compound & symmetry & case & theory & remark & result & measured \\
\hline
Au5Cd4 & I4/mmm & - & PET-MAD-S 1.6 (machine-learned potential) & - & stiffness matrix element C44 11.78 GPa; Voigt-Reuss-Hill Poisson ratio ν_VRH 0.442; polycrystalline P-wave velocity 2.773 km/s; transverse acoustic velocity v_T in polycrystalline form 0.897 km/s; elastic Debye temperature θ_D 114.3 K & - \\
Co3 Ga1 & Pm-3m, #221 & -2% biaxial strain parallel to (001) & WC & - & orbital magnetic moment of the most magnetic element 0.094 Bohr magnetons & - \\
Ca1 Hf1 O6 Pb2 & P4mm, #99 & at the lattice parameters of BaHfPb2O6 & r²SCANh & - & theoretical electronic band gap 2.05 eV & - \\
Cu1 Sb1 Sn1 & F-43m, #216 & - & LDA & - & volume 21.8 A^3/atom & - \\
Ge1 O2 & P2_1/c, #14 & - & PBEsol & doubtful & directional harmonic mean hole mass ⟨1/m_h*⟩⁻¹ 2.679 m_e & - \\
SnMg5Se4Te2 & P3m1 & - & HSE06 & - & m_e* 0.85 m_e & - \\
H1 Li1 S1 & Pmc2_1, #26 & - & PET-OMAD-S+D3(BJ) (machine-learned potential) & - & heat of formation -0.86 eV atom⁻¹ & H1 Li1 S1 (phase not stated): formation enthalpy = -254.4 kJ/mol, or -0.8789 eV/atom \\
CeS & Fm-3m & - & r2SCAN & - & N(E) within ~0.2 eV of E_F 1.987 states/eV per atom; Fermi velocity averaged over the Fermi surface 1.194 10⁵ m/s; Voigt–Reuss–Hill shear modulus 56.78 GPa; E_Hill 140.9 GPa; stiffness matrix element C11 242.8 GPa; stiffness matrix element C12 14.46 GPa & - \\
Mg4 Pb1 S3 Se2 & I4mm, #107 & at the lattice parameters of PbCd4S3Se2 & r2SCAN & - & mean NN distance 2.553 Å; average distance from the Mg site to its 6 nearest neighbors 2.808 Å & - \\
NiAgB2F8 & P-3m1 & - & SevenNet-l3i5 (machine-learned potential) & - & bulk elastic modulus 16 GPa & - \\
MoB & I41/amd & - & vdW-DF2 & - & volume 10.9 A^3/atom & volume = 10.23 Å³/atom (diffraction) \\
Na2BeGeAs2 & P3m1 & - & SCAN & - & heat of formation -0.41 eV atom⁻¹ & - \\